First-principles data

Sn4PtS10 (P-3m1, no. 164), neutral Sn vacancy (site 1 of 2), simulation box of 45 atoms by HSE06+D3(BJ) (remark: doubtful) -> calculated widest DOS gap near the Fermi level EF 0.556 eV, total magnetization of the cell 2 Bohr magnetons, largest local spin magnetic moment μ_spin 0.610 Bohr magnetons
karelianite (V2O3), Mg replacing vanadium, doped with 6.25% magnesium by DFT (PBEsol) -> density of states N(E) averaged over approximately EF ± 0.4 eV 0.544 states/eV per atom, spin polarization near EF 30.48 %, total magnetization of the cell 15.96 Bohr magnetons, largest local spin magnetic moment μ_spin 0.977 Bohr magnetons
MoN2 (P-6m2, no. 187), Se replacing N, 1 out of 36 by DFT (r2SCAN) -> a-axis lattice constant 2.931 Å, cell parameter along the c axis 3.914 Å, mean nearest-neighbor distance dNN of the dopant site 1.693 Å, lattice volume change on a per-atom basis 2.742 %
WMoCr (P3m1), neutral W vacancy (14-fold site), 36-atom cell by r²SCAN+rVV10 -> density of states N(E) averaged over approximately EF ± 0.4 eV 0.664 states/eV per atom
α-GaBr2, (0 0 1)-oriented surface, 5.0 Å slab by SOGGA -> ionization energy 6.54 eV
Sc3Mn2IrSnGe2 (Amm2, no. 38) by DFT (r2SCAN) -> magnetic moment per atom 0.82 μB per atom
Hf3Ni4Si4 (Immm), neutral Ni vacancy, 33-atom cell, from the pure elements by r²SCAN-L (remark: doubtful: it includes the strain energy of another functional's geometry) -> E_f 1.90 eV
HfIrCoAl (I-4m2, no. 119) by HISS -> atomic volume 14.9 Å^3/atom
LaYNiCu (Amm2, no. 38), (0 1 0)-oriented surface, 3.8 Å slab by DFT (PBEsol) -> E_surf 1.14 J/m²
K4OBr2 (I4/mmm, no. 139), (1 0 0)-oriented surface, 5.1 Å slab by PBEsol+D3 -> ionization energy 2.31 eV
PdAl2 (Fm-3m), Li substituting for Al, 1 in 32 by DFT (r2SCAN) (remark: doubtful) -> substitutional energy 0.86 eV
Cd4Zn2S3Se3 (Cm), neutral Se vacancy (site 1 of 3), 36-atom cell by DFT (r2SCAN) -> average nearest-neighbor outward relaxation at the defect site -0.348 Å, maximum change in position of a host atom 0.682 Å
Ag2In (P-6m2, no. 187), Sn replacing In (site 1 of 3), 1 out of 16 by DFT (r2SCAN) (remark: doubtful) -> density of states N(E) averaged over approximately EF ± 0.4 eV 0.252 states/eV per atom
EuBi2O4Cl (P4/mmm), Br substituting for Cl, 1 in 4 by DFT (PBEsol) -> density of states N(E) averaged over approximately EF ± 0.4 eV 0.653 states/eV per atom, spin polarization near EF 99.90 %, total magnetization of the cell 24 Bohr magnetons, largest local spin magnetic moment μ_spin 6.064 Bohr magnetons
Ti3ZnN (Cmcm), Cu substituting for Zn, 25% Cu by DFT (r2SCAN) -> density of states N(E) averaged over approximately EF ± 0.4 eV 0.668 states/eV per atom
La2PdCuGe2 (P-6m2, no. 187), neutral Ge vacancy (next to 3 Pd), 24-atom supercell, referenced to the pure elements by rev-vdW-DF2 (remark: doubtful: it includes the strain energy of another functional's geometry) -> E_f 1.99 eV
Y5Si3 (P63/mcm), Nb substituting for Si, 1 in 12 by r²SCAN+SOC -> density of states N(E) averaged over approximately EF ± 0.4 eV 0.633 states/eV per atom
La2ScPt2 (P4/mbm) by DFT (r2SCAN) -> a-axis lattice constant 7.722 Å, cell parameter along the c axis 4.180 Å
YIrZn (Cmcm), Pd substituting for Ir, 1 in 12 by DFT (PBEsol) -> substitutional energy -0.41 eV
WPd6Zn (P4/mmm, no. 123), neutral Pd vacancy (next to 8 Pd, 2 W and 2 Zn), simulation box of 32 atoms by BLYP -> density of states N(E) averaged over approximately EF ± 0.4 eV 0.523 states/eV per atom
AlTiTaO6 (P42nm, no. 102), neutral Ta on the Al site, 36-atom supercell, referenced to the pure elements by hybrid DFT (HSE06) (remark: doubtful: it includes the strain energy of another functional's geometry) -> E_f 1.29 eV
Y6CoCu5 (C2/m, no. 12), Li replacing Cu (site 2 of 3), 1 out of 10 by PET-OMat-S (machine-learned potential) -> substitutional energy 0.51 eV
Ir2Co5Ni3 (Cm, no. 8) by DFT (PBEsol) -> density of states N(E) averaged over approximately EF ± 0.4 eV 1.235 states/eV per atom, spin polarization near EF -28.70 %, largest local spin magnetic moment μ_spin 1.741 Bohr magnetons
BaCa2MgSe4 (Cmcm, no. 63), Te replacing Se (next to 4 Ca), 1 out of 16 by DFT-LDA (remark: doubtful: it includes the strain energy of another functional's geometry) -> substitutional energy 0.71 eV
Fe2Co2Pd (I4/mmm, no. 139), (1 1 0)-oriented surface, 7.9 Å slab by EAM (force field) -> E_surf 1.72 J/m²
LaIr2GeP (P4/nmm, no. 129), (1 0 0)-oriented surface, 4.1 Å slab by DFT (r2SCAN) -> E_surf 1.21 J/m²
Ca4PdAu2Ag (R-3m, no. 166), (11-20)-oriented surface, 10.1 Å slab by DFT (r2SCAN) -> E_surf 0.67 J/m²
β-LiSn (I41/amd, no. 141) by PET-MAD-S 1.6 (machine-learned potential) -> atomic volume 21.0 Å^3/atom; vs measured: LiSn (P2/m): volume 20.53 Å³/atom (diffraction)
LiH3NI (P21, no. 4) by DD-PBE0 -> calculated widest DOS gap near the Fermi level EF 6.772 eV, calculated occupied-unoccupied gap 6.772 eV
Sc4Ag2ZnGa (R-3m, no. 166), (11-20)-oriented surface, 7.1 Å slab by HISS -> work function Φ 3.93 eV
Sn2Ge6Se7Te (Pm, no. 6), neutral Ge vacancy (site 3 of 6), 32-atom supercell, referenced to the pure elements by hybrid DFT (HSE06) (remark: doubtful: it includes the strain energy of another functional's geometry) -> E_f 1.74 eV
Zn3Al2Se6 (R3, no. 146), In replacing Zn, doped with 8.33% indium by r²SCAN+D4 (remark: doubtful: the moment doesn't fit the electron count, so bands are partly filled on this k-mesh) -> total magnetization of the cell 0.750 Bohr magnetons, largest local spin magnetic moment μ_spin 0.181 Bohr magnetons